First-principles data

| crystal | space group | system | method | result | measured |
|---|---|---|---|---|---|
| barium indate (Ba2In2O5) | Ima2 | - | PBE | mean atomic volume 17.7 Å³ per atom | volume 16.97 Å³/atom (diffraction) |
| NbVO4 | Cmmm | +0.75% uniaxial strain along [001] | revTPSS | DOS within ~0.2 eV of E_F 0.497 states/eV per atom; spin polarization around the Fermi energy 90.14 %; largest local magnetic moment (spin contribution) 1.686 μB | - |
| CdMgC2S6 | R-3 | -0.5% biaxial strain in the (0001) plane | r2SCAN | effective mass of electrons 0.53 m₀ | - |
| zinc-blende aluminum nitride | - | - | PBE+SOC | effective mass of electrons 0.37 m₀ | - |